Computed values

We ran TM on Mn2N [P63/mmc] (remark: doubtful: the cell isn't fully relaxed) and found that its formation energy is -0.32 eV atom⁻¹. We ran PBEsol+DMFT on FeAlGe [I4mm] and found that its theoretical band gap is 0.00 eV. We ran r²SCAN+D3(BJ)-ATM on C5H5BO4 [P2_1/c] and found that its mean atomic volume is 9.6 Å³/atom. As measured, C5H5BO4 (P21/c) has a volume of 9.85 Å³/atom (100 K, diffraction). We ran PET-MAD-S 1.6 (machine-learned potential) on Ge4SSe2Te [I-4m2] and found that its mean atomic volume is 23.0 Å³/atom. We ran OFR2 on LaFeIrSi2 [C2] (remark: doubtful: it includes the strain energy of another functional's geometry) and found that its energy relative to the I-4m2 ordering is -1.518 meV per atom. We ran GGA-PBEsol on Y3Co7Pd2 [R-3m] and found that its transverse wave speed c_T in a polycrystalline solid is 2.269 km/s and its Θ_D (elastic) is 310.6 K. We ran vdW-DF-cx on rhombohedral BiFeO3 [R3c] and found that its maximum local spin moment is 3.701 μB. Experiment gives it an ordered moment of 3.8 μB (for Fe, approximate). When TiWAlC [P-6m2] (-0.5% uniaxial strain along [1-100]) is calculated with GGA-PBEsol, the mean atomic volume is 13.2 Å³/atom. We ran SCAN on GaLuO3 [R3m] and found that its mean atomic volume is 12.6 Å³/atom. When Ta3CrAl2C2 [P3m1] is calculated with SOGGA, the formation energy is -0.46 eV atom⁻¹. We ran r²SCAN+rVV10+SOC on ScInS2 [P6_3/mmc] (+0.5% biaxial strain in the (10-10) plane) and found that its reciprocal of the direction-averaged inverse hole effective mass is 0.291 m0, its energy relative to the unstrained structure is 0.406 meV per atom and its half-trace of the in-plane stress tensor (compression negative) is 0.583 GPa. When Rh7Tl [Fm-3m] is calculated with v2-sregTM, the average DOS within approximately ±0.2 eV of the Fermi level is 1.123 states/eV per atom. When Ca2MgCu4Ga3 [P-4m2] is calculated with r²SCAN, the mean atomic volume is 18.1 Å³/atom. We ran r²SCAN on Hf2V2SiGe [Cmmm] and found that its average DOS within approximately ±0.4 eV of the Fermi level is 0.511 states/eV per atom and its energy relative to the Cmcm ordering is -2.681 meV per atom. When PbGe2Se2Te [P3m1] is calculated with r²SCAN0, the theoretical band gap is 1.42 eV. We ran HSE06+D3 on arsenic(V) chloride (AsCl5) [C2/m] (at 2 GPa) and found that its maximum first-shell As–neighbour separation r_max is 2.247 angstrom and its relative volume change is -13.74 %.